DFT results

compound; symmetry; case; theory; remark; result; experiment
ordered Cd0.5Hg0.5Se; P3m1; -; SevenNet-0 (machine-learned potential); -; volume per atom 30.5 Å3/atom; -
rutile GeO2; -; +0.75% [001] uniaxial strain; PBEsol; -; "strain energy 0.644 meV/atom; uniaxial normal stress (compression negative) 3.020 GPa"; -
CaF2; Fm-3m; -2% biaxial strain in the (001) plane; PET-OMat-S (machine-learned potential); -; "strain energy 6.297 meV/atom; mean biaxial stress (tension positive) -3.685 GPa"; -
WO2Cl; P4/mmm; (001) plane strained biaxially by +0.8%; LDA; doubtful; average DOS within approximately ±0.2 eV of the Fermi level 0.328 states/eV per atom; -
fluorite-type SrCl2; Fm-3m; (001) plane strained biaxially by +1%; PBEsol; -; calculated Eg^dir 5.292 eV; unstrained SrCl2 (Fm-3m): band gap 7.5 eV
Au2CaSi2; I4/mmm; external pressure of 6 GPa; BLYP; -; average DOS within approximately ±0.2 eV of the Fermi level 0.251 states/eV per atom; -
ordered AlAs0.25P0.75; P-43m; (111) plane strained biaxially by +0.75%; PBEsol; without LO-TO splitting; maximum zone-center phonon frequency (no LO-TO splitting) 420 1/cm; -
TiGeSi; F222; +1.5% uniaxial strain along [001]; PET-OMat-S (machine-learned potential); -; "strain energy 3.017 meV/atom; uniaxial normal stress (compression negative) 4.105 GPa"; -
AgSrLaTeO6; F-43m; -; r²SCAN; -; CBM effective mass 0.42 m_e; -
ordered W0.5Mo0.5O3; P21; -; HSE06@PBE; -; calculated VBM–CBM gap 3.05 eV; -
InSbSe2Te; R3m; +2% equibiaxial strain in (0001), other strain components zero; PBE+D3(BJ); without LO-TO splitting; maximum zone-center phonon frequency (no LO-TO splitting) 176 1/cm; -
Ge2Bi2SeTe4; Cm; (001) plane strained biaxially by +1%; PBEsol; doubtful: the gap is so narrow that the bands may be inverted; CBM effective mass 0.19 m_e; -
CoCuSn2; P-3m1; -1.5% biaxial strain in the (11-20) plane; PBEsol; -; "average DOS within approximately ±0.2 eV of the Fermi level 0.622 states/eV per atom; average Fermi velocity 5.544 10⁵ m/s; strain energy 4.347 meV/atom; mean biaxial stress (tension positive) -2.551 GPa"; -
NiSi3P4; I-42m; (110) plane strained biaxially by -0.75%; PBEsol; -; "lattice parameter a 5.157 Å; lattice parameter c 10.28 Å; ρ 3.243 g/cc; ⟨dNN⟩ 2.182 Å; shortest P–neighbor distance in the first coordination shell 2.136 Å; longest P bond length in the first coordination shell 2.276 Å"; unstrained NiSi3P4 (tetragonal famatinite type, I-42m): a = 5.155, c = 10.345 Å (300 K, powder XRD)
A15 IrTi3; -; (111) plane strained biaxially by -3%; r²SCAN; -; "lattice parameter a 4.976 Å; ρ 9.085 g/cc; ⟨dNN⟩ 2.539 Å; shortest Ti–neighbor distance in the first coordination shell 2.493 Å; longest Ti bond length in the first coordination shell 3.133 Å; ε⊥ (normal to the (111) plane) 4.385 %"; unstrained IrTi3 (A15, Pm-3n): a = 5.01 Å
TiSiC2; P63mc; +3% [0001] uniaxial strain, lateral dimensions fixed; PBE; doubtful; "mean electronic dielectric constant ε∞ 13.04; directionally averaged long-wavelength refractive index 3.612"; -
MgCdZn4O6; P2/m; -1.6% biaxial strain in the (001) plane; r²SCAN; -; longest Mg bond length in the first coordination shell 2.179 Å; -
Ga4SrCsH4; P2/m; -; PBEsol; -; volume per atom 18.0 Å3/atom; -
GaFe6As; P-6m2; non-spin-polarized; PBEsol; -; average DOS within approximately ±0.2 eV of the Fermi level 2.450 states/eV per atom; -
Ca3Hf3Cd2C2; P-4m2; +1.5% biaxial strain in the (001) plane; r²SCAN; -; "strain energy 4.601 meV/atom; mean biaxial stress (tension positive) 2.288 GPa"; -
ordered PbZr0.5Ti0.5O3; Pmm2; +1.5% [100] uniaxial strain; r²SCAN; -; calculated Eg^dir 2.712 eV; -
ordered In0.75Ga0.25P; I-42m; constrained to the In3GaSe4 lattice; r²SCAN; -; "⟨dNN⟩ 2.649 Å; average distance from the P site to its 2 nearest neighbors 2.519 Å"; -
GeS; -; sheet, uniaxially strained in-plane by -0.8%, normal to a shortest lattice vector; PBE; -; CBM depth below vacuum 3.18 eV; -
In2Ag; R3m; external pressure of 1 GPa; PBE; -; calculated VBM–CBM gap 0.00 eV; In2Ag (C16, I4/mcm) at ambient pressure: band gap 0 eV (a metal, no gap)